cubic perovskite calcium tin oxide; PBEsol; bulk modulus: 162 GPa; vs experiment: CaSnO3 (Pnma): bulk modulus = 167.2 GPa (powder, ultrasonic interferometry)